Computed values

r2SCAN gives SrMg4Ge3 [P4/mmm] a lattice parameter a of 4.533 Å, a unit-cell parameter c of 8.763 Å, a ρ of 3.714 g/cc and an average nearest-neighbour interatomic distance of 2.779 Å.
HSE06 predicts that ordered GaP0.8Sb0.2 [Imm2] ((100) biaxial strain, ε = +0.5%) has a lattice parameter a of 3.944 Å, a unit cell dimension b of 19.90 Å, a unit-cell parameter c of 5.619 Å, a ρ of 4.476 g/cc, an average nearest-neighbour interatomic distance of 2.399 Å and a minimum distance from Sb to its nearest neighbors of 2.570 Å.
r2SCAN predicts that ordered Ga0.2Al0.8Sb [I-4] has a lattice parameter a of 9.754 Å, a unit-cell parameter c of 6.169 Å, a ρ of 4.450 g/cc and an average nearest-neighbour interatomic distance of 2.667 Å.
r2SCAN gives ordered Sn0.2Ge0.8 [R3m] a lattice parameter a of 4.148 Å, a unit-cell parameter c of 50.83 Å, a ρ of 5.384 g/cc, an average nearest-neighbour interatomic distance of 2.505 Å, a minimum distance from Ge to its nearest neighbors of 2.454 Å and a maximum distance from Ge to its first-shell neighbors of 2.654 Å.
r2SCAN predicts that Al4GaPSb4 [R3m] has a lattice parameter a of 4.264 Å, a unit-cell parameter c of 52.28 Å, a ρ of 4.210 g/cc, an average nearest-neighbour interatomic distance of 2.574 Å, a minimum distance from P to its nearest neighbors of 2.379 Å and a maximum distance from P to its first-shell neighbors of 2.545 Å.
r2SCAN gives LaPbSbO6 [P312] (at 10 GPa) a lattice parameter a of 5.407 Å, a unit-cell parameter c of 4.936 Å, a ρ of 7.492 g/cc, an average nearest-neighbour interatomic distance of 2.038 Å, a minimum distance from Pb to its nearest neighbors of 2.139 Å and a maximum distance from Pb to its first-shell neighbors of 2.139 Å.
r2SCAN gives In2Al2N3Sb [Pm] (+1.5% biaxial strain in the (100) plane) a lattice parameter a of 5.828 Å, a unit cell dimension b of 3.562 Å, a unit-cell parameter c of 6.540 Å, a ρ of 5.473 g/cc, an average nearest-neighbour interatomic distance of 2.050 Å and a minimum distance from N to its nearest neighbors of 1.853 Å.
r2SCAN+rVV10 predicts that BiSc3SeTe5 [Cm] ((100) biaxial strain, ε = +1%) has a lattice parameter a of 20.39 Å, a unit cell dimension b of 4.154 Å, a unit-cell parameter c of 7.284 Å, a ρ of 5.747 g/cc, an average nearest-neighbour interatomic distance of 2.880 Å and a minimum distance from Se to its nearest neighbors of 2.865 Å.
r2SCAN predicts that D022 Pd3V ((001) biaxial strain, ε = +1%) has a lattice parameter a of 3.894 Å, a unit-cell parameter c of 7.701 Å, a ρ of 10.53 g/cc, an average nearest-neighbour interatomic distance of 2.738 Å, a minimum distance from V to its nearest neighbors of 2.738 Å and a maximum distance from V to its first-shell neighbors of 2.753 Å. Experimentally, unstrained Pd3V (I4/mmm) has a = 3.847, c = 7.753 Å (diffraction).
PBEsol predicts that beta′-molybdic anhydride has a lattice parameter a of 7.259 Å, a unit cell dimension b of 7.648 Å, a unit-cell parameter c of 10.67 Å, a ρ of 4.386 g/cc, an average nearest-neighbour interatomic distance of 1.769 Å and a lattice angle β of the conventional cell of 132.6 deg. As measured, MoO3 (P21/c) has a = 7.425 Å (neutron powder diffraction, on the paper's own axes). As measured, MoO3 (orthorhombic, Pnma) has a density of 4.69 g/cm³.
r2SCAN predicts that O4SbV [C2] (remark: doubtful: two programs disagree under PBEsol) has a lattice parameter a of 7.932 Å.
r2SCAN predicts that the tungsten aluminum oxide WAlO4 [Cmmm] (-3% [001] uniaxial strain) has a lattice parameter a of 6.360 Å, a unit cell dimension b of 6.713 Å, a unit-cell parameter c of 2.742 Å, a ρ of 7.796 g/cc, an average nearest-neighbour interatomic distance of 1.889 Å and a minimum distance from O to its nearest neighbors of 1.870 Å. Experiment gives unstrained WAlO4 (C2/m) a density of 7.69 g/cm³ (single crystal).